Compound  Symmetry  Case  experimental value  Functional  Remark  Result
LiSbSe2  I41/amd  +1.5% biaxial strain in the (100) plane  -  DFT-r2SCAN  -  c-axis length 11.64 Å; theoretical density 5.057 g/cm^3; mean nearest-neighbour distance 2.818 Å; shortest Se–neighbor distance in the first coordination shell 2.817 Å; perpendicular strain ε⊥ along the (100) normal -0.400 %
AlGa2Sb3  P3m1  +2% biaxial strain in the (10-10) plane  -  DFT-PBEsol  -  c-axis length 21.77 Å; theoretical density 4.982 g/cm^3; mean nearest-neighbour distance 2.659 Å; shortest Sb–neighbor distance in the first coordination shell 2.656 Å; longest Sb–neighbour distance in the first coordination sphere 2.714 Å; perpendicular strain ε⊥ along the (10-10) normal -1.123 %
ordered W0.5Mo0.5O3  P21  -3% uniaxial strain along [010]  -  DFT-PBEsol  doubtful  c-axis length 7.542 Å; shortest W–neighbor distance in the first coordination shell 1.766 Å; longest W–neighbour distance in the first coordination sphere 2.153 Å
defect chalcopyrite HgAl2Se4  I-4  +3% biaxial strain in the (110) plane  HgAl2Se4 (spinel, Fd-3m): density = 6.06 g/cm³ (metastable high-pressure phase, X-ray density); unstrained HgAl2Se4 (I-4): c = 10.74 Å  DFT-PBEsol  -  c-axis length 11.11 Å; theoretical density 5.123 g/cm^3; mean nearest-neighbour distance 2.454 Å; shortest Se–neighbor distance in the first coordination shell 2.413 Å; longest Se–neighbour distance in the first coordination sphere 2.689 Å; perpendicular strain ε⊥ along the (110) normal -1.762 %
NaNbO3 (sodium niobate)  R3m  +1.2% biaxial strain in the (11-20) plane  unstrained NaNbO3 (Pbcm): density = 4.57 g/cm³ (theoretical (X-ray) density)  DFT-PBE  -  c-axis length 7.055 Å; theoretical density 4.199 g/cm^3; mean nearest-neighbour distance 2.016 Å; shortest Na–neighbor distance in the first coordination shell 2.533 Å; longest Na–neighbour distance in the first coordination sphere 2.587 Å; perpendicular strain ε⊥ along the (11-20) normal -0.931 %
tetragonal lead titanate  -  -  a = 3.904, c = 4.157 Å (295 K, experimental ambient value quoted from Joseph et al.)  DFT-PBEsol  doubtful  c-axis length 4.258 Å
As2Ba2O2Zn3  I4/mmm  +3% biaxial strain in the (100) plane  unstrained As2Ba2O2Zn3 (I4/mmm): c = 19.713 Å  DFT-PBEsol  -  c-axis length 20.11 Å; theoretical density 6.196 g/cm^3; mean nearest-neighbour distance 2.417 Å; shortest O–neighbor distance in the first coordination shell 2.035 Å; longest O–neighbour distance in the first coordination sphere 2.137 Å; perpendicular strain ε⊥ along the (100) normal -1.918 %
AuCuNi4Sn2  R-3m  -  -  DFT-PBEsol  doubtful  c-axis length 20.93 Å
cristobalite-type BPO4  I-4  +1% uniaxial strain along [100]  unstrained BPO4 (I-4): density = 2.81 g/cm³; unstrained BPO4 (high-cristobalite type, I-4): a = 4.332, c = 6.64 Å (X-ray diffraction)  DFT-r2SCAN  -  c-axis length 6.636 Å; theoretical density 2.754 g/cm^3; mean nearest-neighbour distance 1.474 Å; strain averaged over the two transverse directions -0.006 %
CaAuAs  P63/mmc  +1% biaxial strain in the (10-10) plane  unstrained CaAuAs (hexagonal, P63/mmc): a = 4.378, c = 7.939 Å (powder XRD)  DFT-PBEsol  -  c-axis length 7.938 Å; theoretical density 7.810 g/cm^3; mean nearest-neighbour distance 2.753 Å; shortest Au–neighbor distance in the first coordination shell 2.534 Å; longest Au–neighbour distance in the first coordination sphere 2.538 Å; perpendicular strain ε⊥ along the (10-10) normal -0.675 %
AlInN3Sc  P3m1  -1.5% biaxial strain in the (10-10) plane  -  DFT (LDA)  -  c-axis length 7.440 Å; theoretical density 6.172 g/cm^3; mean nearest-neighbour distance 2.128 Å; shortest In–neighbor distance in the first coordination shell 2.232 Å; longest In–neighbour distance in the first coordination sphere 2.289 Å; perpendicular strain ε⊥ along the (10-10) normal 0.983 %
MgAs2TiS6  R3  -  -  DFT-PBEsol  doubtful  c-axis length 17.41 Å
CGe2Si3  P3m1  -1% biaxial strain in the (10-10) plane  -  DFT-PBEsol  -  c-axis length 8.989 Å; theoretical density 3.910 g/cm^3; mean nearest-neighbour distance 2.136 Å; shortest Ge–neighbor distance in the first coordination shell 2.292 Å; longest Ge–neighbour distance in the first coordination sphere 2.358 Å; perpendicular strain ε⊥ along the (10-10) normal 0.768 %
ordered SrIn0.8Al0.2  P4/mmm  -  -  DFT-PBEsol  doubtful  c-axis length 19.84 Å
In4S3Se3  R32  -1.2% biaxial strain in the (10-10) plane  -  DFT-PBE  -  c-axis length 18.18 Å; theoretical density 5.362 g/cm^3; mean nearest-neighbour distance 2.646 Å; shortest Se–neighbor distance in the first coordination shell 2.677 Å; longest Se–neighbour distance in the first coordination sphere 2.866 Å; perpendicular strain ε⊥ along the (10-10) normal 1.295 %
MnO (manganese(II) oxide)  R-3m  -2% uniaxial strain along [11-20]  unstrained MnO (Fm-3m): density = 5.4 g/cm³ (given as specific gravity); unstrained MnO (R-3m): a = 3.15, c = 7.592 Å (2 K, neutron powder diffraction)  DFT-PBEsol  -  c-axis length 7.338 Å; theoretical density 5.690 g/cm^3; mean nearest-neighbour distance 2.168 Å; shortest Mn–neighbor distance in the first coordination shell 2.168 Å; longest Mn–neighbour distance in the first coordination sphere 2.205 Å; strain averaged over the two transverse directions 0.770 %